Computed values

Calculations on orthorhombic Ti3GeO8 (Immm, No. 71) with HSEsol yield a volume of 10 Å³ per atom.
Calculations on tetragonal In2AsTe (P4/mmm, No. 123) with DFT-r2SCAN yield a volume of 26 Å³ per atom.
With r2SCAN+rVV10, we obtain for rhombohedral AuSb3 (R-3m, No. 166) a volume of 26 Å³ per atom. As measured, AuSb3 (Im-3m) has a volume of 28.09 Å³/atom (diffraction).
Calculations on tetragonal Zn2CdMgSe4 (I-42m, No. 121) with DFT-HSE06 yield a volume of 25 Å³ per atom.